Simulation summary

DFT (r2SCAN) gives In5PtZr in P4/mmm a bulk resistivity at room temperature of 52.7 micro-ohm cm. DFT (r2SCAN) gives YNi2B2C in I4/mmm (+2.4% biaxial strain in the (100) plane) a bulk resistivity at room temperature of 41.1 micro-ohm cm. When unstrained YNi2B2C (I4/mmm) is measured, the resistivity is 36 μΩ cm (single crystal, 300 K). DFT-PBEsol predicts that Ag2CdZn in I-4m2 (in the Ag2ZnIn lattice) has a bulk resistivity at room temperature of 6.4 micro-ohm cm. DFT (r2SCAN) predicts that HfSi4Zr3 in Pm has a bulk resistivity at room temperature of 19.8 micro-ohm cm. DFT (r2SCAN) gives Co2MoTa in Cmmm a bulk resistivity at room temperature of 16.4 micro-ohm cm. DFT-PBEsol gives Al10NbW in P312 a bulk resistivity at room temperature of 22.4 micro-ohm cm. DFT (r2SCAN) gives MgTiZr2C in P4/mmm (on the lattice of MgScZr2C) a bulk resistivity at room temperature of 40.7 micro-ohm cm. DFT-PBEsol predicts that AgCu2W in P4/mmm has a bulk resistivity at room temperature of 10.9 micro-ohm cm. DFT (r2SCAN) predicts that Y3RhGa3Si2 in P-62m has a bulk resistivity at room temperature of 35.9 micro-ohm cm. DFT (r2SCAN) gives MoW4Zr in F-43m a bulk resistivity at room temperature of 82.0 micro-ohm cm. DFT-PBEsol predicts that CuPdRhZr in Pmmm has a bulk resistivity at room temperature of 14.0 micro-ohm cm. DFT-PBEsol predicts that AuBa2Zn in P3m1 has a bulk resistivity at room temperature of 112.0 micro-ohm cm. DFT (r2SCAN) gives Nb2TiAu2 in I4/mmm a bulk resistivity at room temperature of 47.5 micro-ohm cm. DFT-PBEsol predicts that HfTiMoZn in F-43m has a bulk resistivity at room temperature of 44.5 micro-ohm cm. DFT (r2SCAN) gives P2ScTi in I4_1/amd (in the ScHfP2 lattice) a bulk resistivity at room temperature of 67.6 micro-ohm cm. DFT-PBEsol predicts that B2HfNi2 in I4/mmm has a bulk resistivity at room temperature of 12.9 micro-ohm cm. DFT-PBEsol predicts that CdSnZnZr in Pmmm has a bulk resistivity at room temperature of 11.3 micro-ohm cm. DFT-PBEsol predicts that CuNiSiSr in P-6m2 has a bulk resistivity at room temperature of 13.1 micro-ohm cm. DFT (r2SCAN) predicts that Co2HfSi2 in I4/mmm (under biaxial strain of +3% in the (100) plane) has a bulk resistivity at room temperature of 14.1 micro-ohm cm. DFT-PBEsol predicts that Hf2N in P-3m1 has a bulk resistivity at room temperature of 43.4 micro-ohm cm. DFT (r2SCAN) predicts that MoPdZr2 in P4/mmm has a bulk resistivity at room temperature of 21.8 micro-ohm cm. DFT-PBEsol predicts that Ag2In4Y in P4/mmm has a bulk resistivity at room temperature of 20.8 micro-ohm cm. DFT (r2SCAN) gives GaN2Ti3 in P6_3/mmc a bulk resistivity at room temperature of 84.4 micro-ohm cm. DFT (r2SCAN) predicts that Mo in Im-3m (under biaxial strain of -0.8% in the (110) plane) has a bulk resistivity at room temperature of 5.2 micro-ohm cm. Experimentally, unstrained Mo (Im-3m) has a resistivity of 5.17 μΩ cm (273 K). DFT-PBEsol predicts that Ag5GeIn in P4/mmm has a bulk resistivity at room temperature of 8.7 micro-ohm cm. DFT-PBEsol predicts that N5Ta3W2 in P-6m2 (in the Ta3Nb2N5 lattice) (remark: doubtful) has a bulk resistivity at room temperature of 118.6 micro-ohm cm. DFT (r2SCAN) predicts that Au5InSb in P4/mmm has a bulk resistivity at room temperature of 23.4 micro-ohm cm. DFT-PBEsol predicts that C2InSnTi4 in P-6m2 has a bulk resistivity at room temperature of 16.5 micro-ohm cm. DFT-PBEsol gives Si3C in P-4m2 (+1.6% biaxial strain in the (001) plane) (remark: doubtful) a bulk resistivity at room temperature of 53.1 micro-ohm cm. DFT (r2SCAN) predicts that PtCu2Al4 in Cmmm has a bulk resistivity at room temperature of 9.0 micro-ohm cm. DFT (r2SCAN) gives W2Nb3C5 in P-6m2 a bulk resistivity at room temperature of 44.0 micro-ohm cm. DFT-PBEsol gives AlCu2InNi2Ti2 in P-4m2 (in the Ti2Pt2Cu2InAl lattice) a bulk resistivity at room temperature of 54.6 micro-ohm cm.